Computed values

Mo2Si10W3 (Fmmm) was studied in r2SCAN, where its lattice constant a equals 4.540 Å, its lattice constant b equals 7.810 Å, its lattice constant c equals 22.69 Å, its density equals 8.455 g/cm³, its mean distance to the nearest neighbour equals 2.586 Å and its shortest distance between two atoms equals 2.573 Å.

Experiment gives CaF4Zn (I41/a) a volume of 13.00 Å³/atom (diffraction). scheelite-type CaF4Zn was studied in LDA, where its volume equals 11.8 Å³/atom.